{"compound": "pyrochlore Y₂Mn₂O₇", "system": "+1.5% biaxial strain in the (001) plane, other dimensions held", "method": "DFT-PBEsol", "remark": "doubtful", "directional harmonic mean hole mass ⟨1/m_h*⟩⁻¹ [m0]": 1.939}
{"compound": "gray tin (Sn)", "method": "DFT-PBE", "cell volume per atom [A^3/atom]": 36.9, "lab value": "volume 34.19 Å³/atom (diffraction)"}
{"compound": "Pb₂ZrTiO₆", "space_group": "No. 25", "system": "+1% uniaxial strain along [001]", "method": "DFT-PBE", "lattice parameter a [angstrom]": 4.023, "length of lattice vector b [angstrom]": 7.968, "unit-cell parameter c [angstrom]": 4.496, "theoretical density [g cm⁻³]": 7.481, "mean nearest-neighbour distance [angstrom]": 2.042, "minimum first-shell distance around Pb [angstrom]": 2.487}
{"compound": "TaW3Mo3", "space_group": "Cm", "method": "SevenNet-0 (machine-learned potential)", "cell volume per atom [A^3/atom]": 16.4}
{"compound": "BaCaTi₂O₆", "space_group": "No. 99", "system": "+3% biaxial strain in the (001) plane, other dimensions held", "method": "DFT-PBE", "remark": "doubtful", "directional harmonic mean hole mass ⟨1/m_h*⟩⁻¹ [m0]": 1.677}
{"compound": "LaB₆", "space_group": "No. 221", "method": "DFT (LDA)", "formation energy [eV per atom]": -0.54, "lab value": "formation enthalpy -400.4 kJ/mol, or -0.5928 eV/atom (298 K, solution calorimetry in Pt)"}
{"compound": "NaGe₃P₃", "space_group": "No. 26", "method": "DFT-PBE", "electron effective mass m* [m0]": 0.40}
{"compound": "AlB₂P₂Sb", "space_group": "No. 156", "system": "at 10 GPa", "method": "PET-OMat-S+D3(BJ) (machine-learned potential)", "cell volume per atom [A^3/atom]": 15.2}
{"compound": "WNb3", "space_group": "Pmma", "system": "on the lattice of WMo3", "method": "DFT-PBEsol", "mean nearest-neighbour distance [angstrom]": 2.700, "average of the 8 shortest interatomic distances from the Nb site [angstrom]": 2.722}
{"compound": "Nb₅P₆", "space_group": "No. 193", "method": "DFT-PBEsol", "DOS near E_F (about ±0.4 eV) [states/eV per atom]": 0.451}
{"compound": "Na₆AsPSe₈", "space_group": "No. 81", "system": "+1.5% biaxial strain in the (001) plane", "method": "DFT-PBEsol", "lattice parameter a [angstrom]": 7.363, "unit-cell parameter c [angstrom]": 7.206, "theoretical density [g cm⁻³]": 3.722, "mean nearest-neighbour distance [angstrom]": 2.548, "minimum first-shell distance around P [angstrom]": 2.232, "maximum first-shell bond length around phosphorus [angstrom]": 2.232}
{"compound": "InSbSeTe₂", "space_group": "No. 160", "system": "-1.5% uniaxial strain along [1-100]", "method": "PBE+D3(BJ)", "energy difference ΔE with respect to the unstrained lattice [meV per atom]": 1.124, "applied uniaxial stress (σ > 0 for tension) [GPa]": -0.828}
{"compound": "WMoTe₄", "space_group": "No. 164", "system": "+2% uniaxial strain along [0001]", "method": "HSE06@PBE", "theoretical band-gap energy [eV]": 1.14}
{"compound": "VGe₂Sb", "space_group": "No. 160", "system": "+3.6% biaxial strain in the (0001) plane", "method": "DFT (LDA)", "cell volume per atom [A^3/atom]": 19.7}
{"compound": "Co₃Ni₃P₂As₄", "space_group": "No. 8", "system": "+1.6% biaxial strain in the (010) plane", "method": "DFT-PBEsol", "cell volume per atom [A^3/atom]": 13.1}
{"compound": "γ-Li₃AsO₄", "space_group": "No. 62", "system": "-0.75% biaxial strain in the (001) plane", "method": "DFT-PBE", "remark": "doubtful: the differences between the cells may be largely numerical noise or rounding", "electron effective mass m* [m0]": 0.63}
{"compound": "anticotunnite Na₂S", "method": "DFT-PBEsol", "remark": "doubtful: it includes the strain energy of another functional's geometry", "E − E(Fm3̄m) [meV per atom]": 29.44}
{"compound": "Zn₄SSe₂Te", "space_group": "No. 156", "system": "+0.8% biaxial strain in the (0001) plane", "method": "DFT (r2SCAN)", "theoretical band-gap energy [eV]": 0.90}
{"compound": "NiFe", "space_group": "No. 12", "method": "DFT-PBE", "minimum first-shell distance around Fe [angstrom]": 2.461, "maximum first-shell bond length around iron [angstrom]": 2.581}
{"compound": "SiC", "space_group": "No. 194", "method": "DFT-PBEsol", "DOS near E_F (about ±0.2 eV) [states/eV per atom]": 0.115}
{"compound": "CdHgZn2S4", "space_group": "P3m1", "method": "HSE06@PBE", "theoretical band-gap energy [eV]": 1.81}
{"compound": "In₃GaN₄", "space_group": "No. 6", "system": "-2% biaxial strain in the (001) plane", "method": "DFT-PBEsol", "cell volume per atom [A^3/atom]": 14.1}
{"compound": "MnSe", "space_group": "No. 166", "method": "DFT-PBE", "cell volume per atom [A^3/atom]": 19.6, "lab value": "MnSe (P63mc): volume 24.70 Å³/atom (diffraction)"}
{"compound": "PbCd₃Te₄", "space_group": "No. 160", "method": "DFT (LDA)", "cell volume per atom [A^3/atom]": 36.0}